First-principles data

Experiment gives AlSb (F-43m) a volume of 28.86 Å³/atom (diffraction).
Task: estimate the SevenNet-0 (machine-learned potential) result for AlSb (aluminum antimonide) (P63/mmc, No. 194).
Answer: mean atomic volume 23.9 Å³/atom

Q: What does PBE give for ordered Ga0.5Al0.5As (P3m1, No. 156) (remark: without LO-TO splitting)?
A: The top zone-centre optical mode is 344 cm-1.

Q: What does PBEsol give for InAlO3 (Cm)?
A: The mean atomic volume is 11.1 Å³/atom.

Q: What does PET-OMAD-S (machine-learned potential) give for HfRhGe (P-62m) (+2.25% biaxial strain in the (0001) plane)?
A: The mean atomic volume is 16.3 Å³/atom.

Task: estimate the LDA result for GeSc4Te7 (P-3m1, No. 164) (remark: doubtful: it includes the strain energy of another functional's geometry).
Answer: formation enthalpy -0.98 eV per atom

Experiment gives unstrained HfB2 (P6/mmm) a volume of 9.90 Å³/atom (diffraction).
Q: What does SCAN give for AlB2-type HfB2 (P6/mmm) (-1.6% uniaxial strain along [0001])?
A: The mean atomic volume is 9.7 Å³/atom.

Q: What does PET-OMAD-S (machine-learned potential) give for HfZr2SnS8 (C2/m) (remark: without LO-TO splitting)?
A: The top zone-centre optical mode is 320 cm-1.

In experiments on unstrained GaN (P63mc), the band gap is 3.39 eV (bulk).
Task: estimate the HSE06@PBE result for GaN (gallium(III) nitride) (same cell size and shape as AlN).
Answer: calculated energy band gap 3.74 eV

Q: What does PET-OMat-S (machine-learned potential) give for Pt3Ni3Ge2Si (Pm, No. 6) (biaxial ε∥ = -4.5%, (001) plane)?
A: The energy relative to the unstrained structure is 35.37 meV per atom and the ⟨σ∥⟩ (tension positive) is -9.895 GPa.

Q: What does PBEsol give for K2TaNbO6 (Pm, No. 6) (biaxial ε∥ = -1.5%, (001) plane) (remark: doubtful)?
A: The electron effective mass is 0.40 m0.

Task: estimate the WC result for KIn2CP (P4mm, No. 99).
Answer: calculated energy band gap 0.00 eV

Q: What does Stillinger-Weber (force field) give for Zn7S2Se5 (R3m, No. 160) (+0.75% uniaxial deformation along [0001])?
A: The energy relative to the unstrained structure is 0.348 meV per atom and the uniaxial stress σ (positive in tension) is 0.680 GPa.

Task: estimate the PBEsol result for Mg3SeTe2 (P3m1, No. 156) (under biaxial strain of +1% in the (0001) plane, other dimensions fixed).
Answer: calculated minimum direct band gap 1.779 eV

Task: estimate the PBEsol result for CsCl-type CdAg (same cell size and shape as MgAg).
Answer: avg. NN distance rNN 2.842 angstrom and ⟨d⟩ from the Cd site to its 8 NNs 2.842 angstrom

Task: estimate the PBEsol result for MnFeCoSn (F-43m) (-0.75% uniaxial strain along [110]).
Answer: DOS within ~0.2 eV of EF 0.801 states/eV per atom, avg. Fermi velocity vF 1.584 10⁵ m/s, electron spin polarization in an energy window around EF 70.55 %, max. atomic spin moment ms 2.819 Bohr magnetons, energy relative to the unstrained structure 0.508 meV per atom and uniaxial stress σ (positive in tension) -1.638 GPa

Q: What does LDA give for a free-standing 2D crystal of GeSb2Se2Te2 (same cell size and shape as SnSb2Se2Te2) (remark: doubtful)?
A: The electron work function is 5.39 eV.

Task: estimate the PET-OMat-S (machine-learned potential) result for ordered W0.5Mo0.5N (P3m1, No. 156) (6% unlike-species pairs, P3m1 ordering).
Answer: bulk modulus 363 GPa

Q: What does PBEsol give for MoPt2Si3 (Pmc21) (+3% uniaxial strain along [100])?
A: The calculated energy band gap is 0.00 eV.

Q: What does r2SCAN give for Ni3Pd (Pm-3m) (on the lattice of PdPt3)?
A: The DOS within ~0.2 eV of EF is 1.668 states/eV per atom, the electron spin polarization in an energy window around EF is -84.88 % and the max. atomic spin moment ms is 0.953 Bohr magnetons.

Task: estimate the r2SCAN result for Ru6GaSn (P-6m2, No. 187) (remark: doubtful: it includes the strain energy of another functional's geometry).
Answer: formation enthalpy 0.14 eV per atom

Experimentally, BN (hexagonal, AA' stacking, P63/mmc) has a highest zone-centre phonon of 1366 cm⁻¹ (Raman spectroscopy).
Task: estimate the LDA result for BN (boron nitride) (P-6m2, No. 187) (remark: without LO-TO splitting).
Answer: top zone-centre optical mode 1395 cm-1

Q: What does PET-MAD-S 1.6+D3(BJ) (machine-learned potential) give for WMoO4 (P-6m2) (+1% uniaxial strain along [1-100], other dimensions held)?
A: The energy relative to the unstrained structure is 1.843 meV per atom and the uniaxial stress σ (positive in tension) is 4.838 GPa.

Q: What does PBE give for Mg2SnGeO6 (R3, No. 146)?
A: The calculated energy band gap is 2.96 eV.

Q: What does PBE give for InGaN2 (Cm)?
A: The directional harmonic mean hole mass ⟨1/mh*⟩⁻¹ is 0.141 m0.

Q: What does PBEsol give for SiGe (Fm-3m) (on the lattice of SiSn) (remark: doubtful)?
A: The avg. Fermi velocity vF is 13.35 10⁵ m/s.

Experimentally, Si (P63/mmc) has a = 3.8, c = 6.28 Å (δ, hP4, metastable, decompressed from β-Si). Experimentally, Si (Fd-3m) has a density of 2.3 g/cm³ (298 K, rounded value).
Q: What does PBEsol give for lonsdaleite silicon?
A: The unit-cell edge length a is 3.826 angstrom, the cell parameter along the c axis is 6.326 angstrom, the calculated density is 2.326 g/cc, the avg. NN distance rNN is 2.348 angstrom, the distance from silicon to the closest atom in its first coordination shell is 2.348 angstrom and the maximum first-shell Si–neighbour separation r_max is 2.366 angstrom.

Task: estimate the PW91 result for rock-salt indium(III) nitride (Fm-3m, No. 225) (biaxial ε∥ = +0.8%, (001) plane).
Answer: energy relative to the unstrained structure 1.301 meV per atom and ⟨σ∥⟩ (tension positive) 1.965 GPa

Task: estimate the GW (G0W0@PBE) result for ordered Sc0.5In0.5N (R-3m, No. 166).
Answer: calculated energy band gap 2.69 eV

Q: What does r2SCAN give for Hf2TiCN2 (Imm2, No. 44) (under biaxial strain of +2.25% in the (001) plane, other dimensions fixed)?
A: The avg. NN distance rNN is 2.235 angstrom, the distance from nitrogen to the closest atom in its first coordination shell is 2.241 angstrom and the maximum first-shell N–neighbour separation r_max is 2.303 angstrom.

Q: What does PBE give for WSiC2 (P63mc, No. 186) (under biaxial strain of -3% in the (0001) plane, other dimensions fixed) (remark: without LO-TO splitting)?
A: The top zone-centre optical mode is 845 cm-1.

Q: What does PBEsol give for ordered Zr0.25Ti0.75Si2 (Amm2, No. 38) (-0.75% uniaxial deformation along [100])?
A: The mean atomic volume is 14.5 Å³/atom.

Q: What does PBEsol give for LaYGa2O6 (P4/mmm, No. 123)?
A: The calculated density is 6.854 g/cc, the avg. NN distance rNN is 2.064 angstrom, the unit-cell edge length a is 3.829 angstrom, the cell parameter along the c axis is 7.653 angstrom and the ⟨d⟩ from the Ga site to its 6 NNs is 1.914 angstrom.